1. SiSe2 in Pa-3: rev-vdW-DF2 formation enthalpy -0.01 eV per atom; vs observed: SiSe2 (phase not stated): formation enthalpy -177.6 kJ/mol (single crystal, 298.15 K, fluorine combustion calorimetry)
2. Pd3In2 in Fddd: PBEsol formation enthalpy -0.35 eV per atom
3. RuGe in C2/m: RPA@r2SCAN (remark: doubtful: it includes the strain energy of another functional's geometry) formation enthalpy -0.07 eV per atom
4. Sr2IrPt3In4 in P-4m2: PET-OMAD-S (machine-learned potential) formation enthalpy -0.54 eV per atom
5. TiNb2Mo9 in Immm: HSE06 formation enthalpy -0.11 eV per atom
6. FeSnPb in Ima2: r2SCAN (remark: doubtful: it includes the strain energy of another functional's geometry) formation enthalpy 0.27 eV per atom
7. ScGe3O6H3 in R3m: PBEsol formation enthalpy -1.39 eV per atom
8. Na2ZnTiTe4 in I-4: HSE06 formation enthalpy -0.77 eV per atom
9. Al4N2PSb in R3m: PET-OMat-S (machine-learned potential) (remark: doubtful: it includes the strain energy of another functional's geometry) formation enthalpy -0.54 eV per atom
10. Zn3AsCl3 in Pm: GAM formation enthalpy -0.76 eV per atom
11. InSe in P63/mmc, started as wurtzite: rVV10 formation enthalpy -0.34 eV per atom; vs observed: InSe (R3m): formation enthalpy -118 kJ/mol (at 298 K)
12. Ga4Al2AsSb5 in C2: rSCAN (remark: doubtful: it includes the strain energy of another functional's geometry) formation enthalpy -0.30 eV per atom
13. KFeO3 in R-3: HSE06 formation enthalpy -1.14 eV per atom
14. Cu3Ni3C2 in R32: RPA@r2SCAN (remark: doubtful: it includes the strain energy of another functional's geometry) formation enthalpy 0.35 eV per atom
15. Zn4C in Pm-3m: PBEsol formation enthalpy 0.62 eV per atom
16. As4SeS in P-3m1: rVV10 formation enthalpy -0.04 eV per atom